DFT results

Mg2Al3CrS8 in R-3m was studied in r2SCAN meta-GGA, where its shear elastic modulus equals 40 GPa and its Young's modulus of elasticity equals 104 GPa. Within r2SCAN meta-GGA, KNaScInO4 in R3m is found to have a shear elastic modulus of 66 GPa and a Young's modulus of elasticity of 164 GPa. Within r2SCAN meta-GGA, KSnSb in P63mc is found to have a shear elastic modulus of 12 GPa and a Young's modulus of elasticity of 31 GPa. Within r2SCAN+rVV10, BeSi2CN2 in I-4m2 is found to have a shear elastic modulus of 194 GPa and a Young's modulus of elasticity of 458 GPa. cubic dicalcium germanide was studied in r2SCAN meta-GGA, where its shear elastic modulus equals 27 GPa and its Young's modulus of elasticity equals 66 GPa. AgZn2GaTe4 in I-42m was studied in r2SCAN meta-GGA, where its shear elastic modulus equals 21 GPa and its Young's modulus of elasticity equals 56 GPa. MnTi2O5 in P-1 was studied in r2SCAN+U, where its shear elastic modulus equals 78 GPa and its Young's modulus of elasticity equals 204 GPa. Within r2SCAN+rVV10, lead diiodate in P2_1 is found to have a shear elastic modulus of 16 GPa and a Young's modulus of elasticity of 42 GPa. Pb2Bi7Se in R3m was studied in r2SCAN+rVV10, where its shear elastic modulus equals 10 GPa and its Young's modulus of elasticity equals 27 GPa. Ca3Ta2Nb4O12 in Pmm2 was studied in DFT (PBEsol), where its shear elastic modulus equals 88 GPa and its Young's modulus of elasticity equals 226 GPa. Sc4Pd in I4/mmm was studied in r2SCAN+rVV10, where its shear elastic modulus equals 39 GPa and its Young's modulus of elasticity equals 100 GPa. Within r2SCAN+rVV10, Pt2HfS4 in I4_1/a is found to have a shear elastic modulus of 46 GPa and a Young's modulus of elasticity of 125 GPa. Within r2SCAN meta-GGA, OsPt7BeSi3 in R3m is found to have a shear elastic modulus of 75 GPa and a Young's modulus of elasticity of 202 GPa. ordered Sr2AgHg0.5Cd1.5V3O12 in P1 was studied in r2SCAN meta-GGA, where its shear elastic modulus equals 24 GPa and its Young's modulus of elasticity equals 64 GPa. BEL in C2/c was studied in r2SCAN meta-GGA, where its shear elastic modulus equals 82 GPa and its Young's modulus of elasticity equals 210 GPa. Within r2SCAN meta-GGA, AlWO4 in C2/m is found to have a shear elastic modulus of 154 GPa and a Young's modulus of elasticity of 387 GPa. Within r2SCAN meta-GGA, magnesium gallium oxide in P2_13 is found to have a shear elastic modulus of 89 GPa and a Young's modulus of elasticity of 231 GPa. VReB2 in I4_1md was studied in r2SCAN meta-GGA, where its shear elastic modulus equals 227 GPa and its Young's modulus of elasticity equals 557 GPa. Within r2SCAN meta-GGA, Ti5C4H in I4/m is found to have a shear elastic modulus of 161 GPa and a Young's modulus of elasticity of 388 GPa. indium monoantimonide-IV in Cmcm was studied in r2SCAN+rVV10, where its shear elastic modulus equals 21 GPa and its Young's modulus of elasticity equals 55 GPa. In experiments on InSb (F-43m), the shear modulus is 22.1 GPa (isotropic average of measured elastic constants). In experiments on InSb (zincblende, F-43m), the Young's modulus is 61.9 GPa (isotropic polycrystal average). Within r2SCAN meta-GGA, HfMo3O8 in P3m1 is found to have a shear elastic modulus of 115 GPa and a Young's modulus of elasticity of 290 GPa. Within r2SCAN+U, CaCuO2 in Cmmm is found to have a shear elastic modulus of 40 GPa and a Young's modulus of elasticity of 109 GPa. CsAgSiTe3 in C2/m was studied in r2SCAN+rVV10, where its shear elastic modulus equals 5 GPa and its Young's modulus of elasticity equals 13 GPa. Within r2SCAN+rVV10, Al5Se8 in R-3m is found to have a shear elastic modulus of 27 GPa and a Young's modulus of elasticity of 69 GPa. LiLuFeH6 in F-43m was studied in r2SCAN meta-GGA, where its shear elastic modulus equals 61 GPa and its Young's modulus of elasticity equals 147 GPa. Y3Sb2Te in Immm was studied in r2SCAN+rVV10, where its shear elastic modulus equals 41 GPa and its Young's modulus of elasticity equals 102 GPa. Within r2SCAN meta-GGA, dicalcium iron hexahydride in Fm-3m is found to have a shear elastic modulus of 49.3 GPa and a Young's modulus of elasticity of 117 GPa. InSbS in Pnma was studied in r2SCAN+rVV10, where its shear elastic modulus equals 13 GPa and its Young's modulus of elasticity equals 31 GPa. K4Ni3Si12P8 in Pm-3n was studied in r2SCAN meta-GGA, where its shear elastic modulus equals 58 GPa and its Young's modulus of elasticity equals 141 GPa. Mn5Fe2 in Cmmm was studied in r2SCAN meta-GGA, where its shear elastic modulus equals 82 GPa and its Young's modulus of elasticity equals 190 GPa. Within DFT (PBEsol), LuHf3Be4Ge4 in P-6m2 is found to have a shear elastic modulus of 109 GPa and a Young's modulus of elasticity of 257 GPa. Within r2SCAN meta-GGA, BeGa4S7 in C2 is found to have a shear elastic modulus of 34 GPa and a Young's modulus of elasticity of 83 GPa.